With DFT (PBEsol), we obtain for InScO3 (P3m1) (+2.4% biaxial strain in the (11-20) plane) (remark: doubtful) a hole effective mass (harmonic mean over directions) of 1.226 mₑ.
Measurements on unstrained CrO3 (Ama2) find a band gap of 2.0 eV. With DFT (PBEsol), we obtain for CrO3 (Ama2) (+1.5% uniaxial strain along [001]) a computed lowest direct bandgap of 2.014 eV.
Calculations on MoZrN2 (P4/mmm) with vdW-DF yield an atomic volume of 11.6 Å³/atom.
Calculations on ScY2AlO6 (R3) with DFT (PBEsol) (remark: doubtful) yield an electron effective mass of 1.71 mₑ.
With DFT (LDA), we obtain for TaTi2C2Si (P-6m2) (+1.6% uniaxial strain along [11-20], other dimensions held) a density of states within about 0.4 eV of the Fermi energy of 0.357 states/eV per atom, a strain energy E_s of 2.608 meV/atom and a uniaxial stress (+ tensile, − compressive) of 5.412 GPa.
Calculations on Sr2GaMnO5F (Pmmm) with DFT (PBEsol) (remark: not the ground state) yield a lattice parameter a of 3.796 Å, a cell parameter along the b axis of 3.890 Å, a cell parameter along the c axis of 7.668 Å, a crystal density of 5.849 g/cm³, a mean distance to the closest neighbouring atom of 2.046 Å and a min. Sr–1NN distance of 2.624 Å.
With DFT (PBE), we obtain for PdAu (R-3m) (+2.4% biaxial strain parallel to (0001), zero out-of-plane strain) (remark: without LO-TO splitting) a highest Γ-point phonon frequency of 170 cm^-1.
With RPBE, we obtain for InAgO (P4/mmm) a formation enthalpy of -0.17 eV atom⁻¹.
Calculations on Ce2BaSnO6 (R3) (at the lattice parameters of Ce2SnPbO6) with DFT (PBEsol) yield a mean distance to the closest neighbouring atom of 2.263 Å and a mean Ba-site bond distance (CN = 6) of 2.751 Å.
Calculations on Bi2CrFeO6 (R3) with PBE+U yield an atomic volume of 12.7 Å³/atom.
Calculations on B-Ta2O5 (-1.2% biaxial strain parallel to (001)) with SevenNet-0 (machine-learned potential) yield a strain energy E_s of 2.510 meV/atom and an average in-plane stress (σ_xx + σ_yy)/2 (tensile > 0) of -2.728 GPa.
With DFT (PBE), we obtain for Cu2CdTiTe4 (I-42m) (-1% axial strain in the [110] direction) (remark: doubtful: the gap is so narrow that the bands may be inverted) a hole effective mass (harmonic mean over directions) of 0.894 mₑ.
Calculations on Hf2Zr3O10 (R-3m) with SevenNet-l3i5 (machine-learned potential) yield an atomic volume of 11.2 Å³/atom.
Calculations on Ni2GeNb (Pmmn) with DFT (PBE) yield an atomic volume of 13.6 Å³/atom.
Calculations on Hf2Zr3MoN6 (Cm) (-2.25% biaxial strain in the (100) plane, other dimensions held) with DFT (PBEsol) yield a density of states within about 0.4 eV of the Fermi energy of 0.344 states/eV per atom.
In experiments on SnSe2 (P-3m1), a = 3.83 Å (CdI2-type layered, single crystal, HRTEM) and the density is 6.01 g/cm³ (trigonal). Calculations on 1T-SnSe2 (P-3m1) with PBE+D3(BJ) yield a lattice parameter a of 3.841 Å, a cell parameter along the c axis of 6.008 Å, a crystal density of 5.984 g/cm³, a mean distance to the closest neighbouring atom of 2.731 Å and a min. NN distance for Sn of 2.731 Å.